First-principles data

Calculations on a (101)-oriented surface of CuGa5Ti4 in P4/m, No. 83 (13.1 Å thick layer) with DFT (PBEsol) yield an electron work function of 3.92 eV.
Calculations on a (111)-oriented surface of PPd2 in Fm-3m, No. 225 (16.3 Å thick layer) with r2SCAN+D3(BJ)-ATM yield an electron work function of 4.33 eV.
With DFT (PBEsol), we obtain for a (010)-oriented surface of Nb2Se4V in C2/m, No. 12 (6.9 Å thick layer) (remark: not the ground state) an electron work function of 4.65 eV.
With r2SCAN+rVV10, we obtain for a (11-20)-oriented surface of Ag6Cu in R-3, No. 148 (11.2 Å thick layer) an electron work function of 4.24 eV.
Calculations on the (100) surface of FeCo5Ni2 in I4/mmm (5.2 Å film) with r2SCAN meta-GGA yield an electron work function of 4.51 eV.
With HISS, we obtain for the (100) surface of Fe2AlB2 in P4/mbm (8.3 Å film) (remark: doubtful) an electron work function of 4.66 eV.
Calculations on the (111) surface of Y6In2C in Fm-3m (22.4 Å film) with r2SCAN meta-GGA yield an electron work function of 3.63 eV.
With DFT-LDA, we obtain for the (001) surface of HfFe4Ge6 in I-42m (13.0 Å film) an electron work function of 5.21 eV.
Calculations on a (10-10)-oriented surface of Co3SiTi2 in P6_3/mmc, No. 194 (8.3 Å thick layer) with SOGGA yield an electron work function of 4.16 eV.
With DFT-LDA, we obtain for a (100)-oriented surface of CaGa3Ir in I4mm, No. 107 (8.4 Å thick layer) an electron work function of 3.76 eV.
When Ir (Fm-3m) is measured, the work function is 5.67 eV (one particular crystal face). Calculations on a (0001)-oriented surface of iridium in R-3m, No. 166 (13.3 Å thick layer) with SG4 yield an electron work function of 5.44 eV.
Calculations on a (10-10) film of Hf3RhCo2Al3 (about 12 Å thick (on the ordered crystal's own axes), with Ti for the outermost Hf) with HISS yield an electron work function of 3.94 eV.
With DFT-LDA, we obtain for a (111)-oriented surface of BiCs2F6 in Fm-3m, No. 225 (16.1 Å thick layer) an electron work function of 5.97 eV.
With r2SCAN meta-GGA, we obtain for a (110)-oriented surface of Cu3SbTe4 in Pmn2_1, No. 31 (11.1 Å thick layer) an electron work function of 5.15 eV.
Calculations on the (110) surface of Ta2NbMo3 in P4/mmm (6.8 Å film) with HISS yield an electron work function of 4.81 eV.
With rev-vdW-DF2, we obtain for a (100)-oriented surface of CuLaPdSn2 in P4/nmm, No. 129 (9.0 Å thick layer) an electron work function of 4.13 eV.
With DFT-LDA, we obtain for a (100)-oriented surface of Ge2LaNiZn in I-4m2, No. 119 (6.2 Å thick layer) an electron work function of 4.07 eV.
Calculations on a (100)-oriented surface of BaBiGePt2 in P2_1/m, No. 11 (9.5 Å thick layer) with HSE12 yield an electron work function of 3.47 eV.
When TiTe2 (1T-CdI2 type, P-3m1) is measured, the work function is 5.5 eV ((001) face, very-low-energy electron diffraction). Calculations on an isolated sheet of titanium(IV) telluride in R-3m, No. 166 (1-layer slab) with DFT-LDA (remark: doubtful) yield an electron work function of 5.16 eV.
Calculations on a (010)-oriented surface of F2O2Rb in C2/m, No. 12 (6.6 Å thick layer) with DFT (PBEsol) (remark: doubtful: the cells may differ in a second way, such as a distortion that only some of them made, so their differences needn't come from the stated change) yield an electron work function of 5.63 eV.
With HSE06 hybrid DFT, we obtain for a (11-20)-oriented surface of Au6SiSr in R-3m, No. 166 (10.1 Å thick layer) an electron work function of 4.52 eV.
Calculations on a (001) slab of MgSrZn (~8 Å thick, indexed on the ordered crystal's axes, outermost Sr replaced by Eu) with LDA+U+SOC yield an electron work function of 2.56 eV.
Calculations on a (11-20)-oriented surface of C2MoTaV in R3m, No. 160 (4.5 Å thick layer) with r2SCAN meta-GGA yield an electron work function of 3.76 eV.
Calculations on a (111) slab of Ru3V (thickness ≈ 9 Å, Ni substituted for the outermost Ru) with r2SCAN meta-GGA yield an electron work function of 4.60 eV.
With rVV10, we obtain for an isolated sheet of HfS2Te2Zr in Cm, No. 8 (1-layer slab) an electron work function of 5.07 eV.
Calculations on a (110)-oriented surface of CrN5Ti2Zr2 in I4/mmm, No. 139 (8.7 Å thick layer) with r2SCAN meta-GGA yield an electron work function of 2.49 eV.
Experimentally, Mo (bcc, Im-3m) has a work function of 4.53 eV (single crystal, (001) face). With MS0, we obtain for a (001)-oriented surface of A15 molybdenum (10.6 Å thick layer) an electron work function of 4.09 eV.
With r2SCAN+SOC, we obtain for a (010)-oriented surface of MoTaW2 in Imm2, No. 44 (11.2 Å thick layer) an electron work function of 4.78 eV.
With DFT-LDA, we obtain for a (11-20)-oriented surface of InMgZn in P-6m2, No. 187 (11.6 Å thick layer) an electron work function of 4.29 eV.
With DFT (PBEsol), we obtain for the (010) surface of Co4Pt3Ni in Immm (5.6 Å film) an electron work function of 5.19 eV.
Calculations on a (110)-oriented surface of Ir8Ti in I4/mmm, No. 139 (5.7 Å thick layer) with DFT-LDA yield an electron work function of 4.98 eV.
Calculations on the (110) surface of V5Mo4 in I4/mmm (19.3 Å film) with optPBE-vdW yield an electron work function of 4.81 eV.